DFT-PBEsol gives MnFe₄Co₄Ni (P4mm, no. 99) a density of 9.018 g/cc, a nearest-neighbor distance averaged over all atoms of 2.439 Å, a lattice parameter a of 2.454 Å, a c of 17.51 Å and a mean Co-site bond distance (CN = 12) of 2.459 Å.

PET-OMat-S (machine-learned potential) gives La₄BiAs₂Te (P-1, no. 2) a polycrystalline shear wave velocity of 2.147 km/s and a θD^el of 222.9 K.

DFT (r2SCAN) predicts that Hf₅FeAg₄ (P4/mmm, no. 123) (remark: doubtful: it includes the strain energy of another functional's geometry) has a formation enthalpy of 0.04 eV/atom.

DFT-PBEsol gives MnAu₃ (I4/mmm, no. 139) (remark: not the ground state) a density of 16.36 g/cc, a nearest-neighbor distance averaged over all atoms of 2.827 Å, a lattice parameter a of 4.042 Å, a c of 16.04 Å and a mean Au-site bond distance (CN = 12) of 2.851 Å.

HISS predicts that tetragonal PbTiO₃ (P4mm, no. 99) (+0.75% shear deformation between [110] and [001]) (remark: doubtful) has an electron effective mass of 1.06 m0.

DFT (r2SCAN) gives Ga₂S₂Te (I4₁md, no. 109) (-2% (110) biaxial strain) (remark: doubtful) an electron effective mass of 0.41 m0.

Experimentally, unstrained MgGeO3 (R-3) has a volume of 9.67 Å³/atom (diffraction). rigid-ion Morse (force field) predicts that ilmenite-type MgGeO₃ (R-3, no. 148) (-0.5% [0001] uniaxial strain) has a cell volume per atom of 9.9 Å3/atom.

DFT (r2SCAN) predicts that Cu₂SiSeS₂ (Cc, no. 9) has a harmonic mean of the directional hole effective masses of 0.525 m0, a Voigt–Reuss–Hill shear modulus of 37.00 GPa, a Young's modulus (Voigt–Reuss–Hill average) of 96.66 GPa, a Hill-averaged Poisson ratio of 0.306 and an isotropic aggregate VP of 5.433 km/s.